First-principles data

Nb3CN2 in P-6m2, No. 187 was studied in PET-OMat-S (machine-learned potential), where its volume equals 11.3 Å³/atom.
Within r²SCAN+rVV10, PbSnO2 in P4mm, No. 99 (+3.6% biaxial strain in the (001) plane) is found to have a volume of 18.7 Å³/atom.
Within PBE+D3(BJ), BiTaC2 in P3m1, No. 156 is found to have a volume of 17.4 Å³/atom.
Within PET-MAD-S 1.6 (machine-learned potential), B2 MgAu in Pm-3m, No. 221 is found to have a volume of 17.6 Å³/atom. When it is measured, the volume is 17.48 Å³/atom (diffraction).
Within EAM (force field), CoNi2Cu in R3m, No. 160 (-2.4% uniaxial strain along [11-20]) is found to have a volume of 11.1 Å³/atom.
rock-salt NaF in Fm-3m (+1.5% biaxial strain in the (111) plane) was studied in GGA-PBE, where its volume equals 13.2 Å³/atom. In the lab, unstrained NaF (Fm-3m) shows a volume of 12.44 Å³/atom (303 K, diffraction).
L12 Cu3Al in Pm-3m was studied in PET-MAD-S 1.6 (machine-learned potential), where its volume equals 12.1 Å³/atom.
SrAg5 in P6/mmm, No. 191 was studied in AM05, where its volume equals 21.3 Å³/atom. As measured, it has a volume of 21.29 Å³/atom (diffraction).